First-principles data

Crystal & Space group & Method & Remark & Atomic volume [Å^3/atom] & experiment \\
\hline
Ge1 P4 Rb4 S12 & C2/c, no. 15 & r²SCAN & - & 28.5 & volume = 27.35 Å³/atom (293 K, diffraction) \\
ytterbium(II) chloride & Pbca, no. 61 & optB88-vdW & - & 24.7 & volume = 25.61 Å³/atom (diffraction) \\
manganese phosphorus triselenide & R3̄, no. 148 & BLYP & it relaxed far from the starting structure & 48.8 & - \\
chalcopyrite ZnSnP2 & I-42d & vdW-DF2 & - & 25.1 & - \\
In(OH)3 & R-3 & HSEsol & - & 8.8 & - \\
hcp hafnium & P6₃/mmc, no. 194 & MS2 & - & 21.6 & volume = 22.38 Å³/atom (diffraction) \\
cadmium chromium sulfide thiospinel & - & r²SCAN & - & 19.5 & volume = 19.05 Å³/atom (diffraction) \\
Bi1 Mn2 O5 & Pbam, no. 55 & r2SCAN+D4 & - & 11.4 & volume = 11.59 Å³/atom (diffraction) \\